Calculated properties

## PtSc2S4 (R-3m)
r²SCAN+rVV10 results
E_f: -1.4 eV per atom

## α-Cu3V2O8 (P-1)
r²SCAN+U results
volume per atom: 12 Å³/atom
experiment: volume = 11.98 Å³/atom (diffraction)

## CaMnTiN3 (C2/m)
r²SCAN+rVV10 results
net magnetic moment μ: 0.0 Bohr magnetons per atom

## YAu3O3 (P1)
r²SCAN results
volume per atom: 15 Å³/atom

## NbVS3 (P-3c1)
r²SCAN+rVV10 results
volume per atom: 17 Å³/atom

## Sb2B3N3TeI (R32)
r²SCAN+rVV10 results
net magnetic moment μ: 0.0 Bohr magnetons per atom

## LiMgH3 (R3c)
HSE06 results
calculated band gap: 5.1 eV

## Mn8Si (P2_1/m)
r²SCAN results
E_f: -0.1 eV per atom